Computed values

crystal; space group; case; functional; remark; result; measured
Cu2ClI; P3m1, No. 156; -; GFN1-xTB (tight binding); -; "elastic constant C13 39.56 GPa; elastic constant C33 83.75 GPa; elastic constant C44 11.00 GPa"; -
VTi3O6; R3, No. 146; +0.75% uniaxial strain parallel to [11-20]; DFT-PBEsol; -; "largest spin moment on one atom 1.584 μB; energy relative to the unstrained cell 0.313 meV/atom; uniaxial stress, positive in tension 1.598 GPa"; -
Na4B2O5; C2/c, No. 15; -1% (100) biaxial strain; DFT-PBE; -; static dielectric constant 6.8; -
Ni3Pt2Ge2Si3; P3m1, No. 156; at 3 GPa; DFT (r2SCAN); -; change in volume -2.295 %; -
BaAl2TiO6; R32; -; SevenNet-0+D3(BJ) (machine-learned potential); -; formation energy -2.81 eV per atom; -
Sn2Si; Imma, No. 74; +0.5% uniaxial strain parallel to [010]; DFT-PBE; -; "density of states within about 0.2 eV of the Fermi level 0.109 states/eV per atom; energy relative to the unstrained cell 0.135 meV/atom; uniaxial stress, positive in tension 0.329 GPa"; -
Ir2NbTa; P4/mmm, No. 123; +0.8% (001) biaxial strain; DFT-PBEsol; -; "lattice constant a 2.870 Å; lattice constant c 7.645 Å; density 17.36 g/cm³; mean distance to the nearest neighbour 2.783 Å; shortest distance from Ta to its first shell of neighbours 2.779 Å; longest distance from Ta to its first shell of neighbours 2.870 Å"; -
AlGaAs2; P3m1, No. 156; -2.4% equibiaxial strain in (0001), other strain components zero; GFN1-xTB (tight binding); -; lowest optical phonon at the zone centre (negative if imaginary) 35.71 cm⁻¹; -
Pt3CoSi8; Cmmm, No. 65; -; MACE-MPA-0 (machine-learned potential); -; lowest optical phonon at the zone centre (negative if imaginary) 43.80 cm⁻¹; -
Ti4ZrN5; R-3m, No. 166; +0.8% (0001) biaxial strain; GFN1-xTB (tight binding); -; "energy relative to the unstrained cell 2.029 meV/atom; mean in-plane stress, positive in tension 3.528 GPa"; -
CdS; P63/mmc, No. 194; -1% uniaxial strain parallel to [11-20]; DFT-PBEsol; -; volume 20.0 Å³ per atom; unstrained CdS (F-43m): volume 24.81 Å³/atom (diffraction)
MoAl6O12; R-3, No. 148; strained +2.25% in shear between [11-20] and [1-100]; DFT (LDA); doubtful; hole mass (harmonic mean over directions) 0.999 m_e; -
SnMg4SiO8; F-43m, No. 216; -; rigid-ion Morse (force field); -; bulk modulus 149 GPa; -
Al2GaScO6; Cm, No. 8; -; DFT-PBEsol; -; "density 4.438 g/cm³; mean distance to the nearest neighbour 1.886 Å; lattice constant a 10.87 Å; lattice constant b 2.958 Å; lattice constant c 6.402 Å; β of the conventional cell 105.7 °"; -
LuLaGeI2; -; two-dimensional structure, biaxially strained in plane by -1.2%; DFT-PBEsol; -; "mean distance to the nearest neighbour 2.996 Å; height between the outermost atoms 7.230 Å; shortest distance from Ge to its first shell of neighbours 2.839 Å; longest distance from Ge to its first shell of neighbours 2.973 Å"; -
CuPt-ordered GaInP2; -; +3% (0001) biaxial strain; GW (G0W0 from PBE); -; theoretical smallest direct gap 0.985 eV; unstrained GaInP2 (CuPt-ordered, R3m): band gap 1.8 eV (298 K, approximate, spontaneously ordered sample)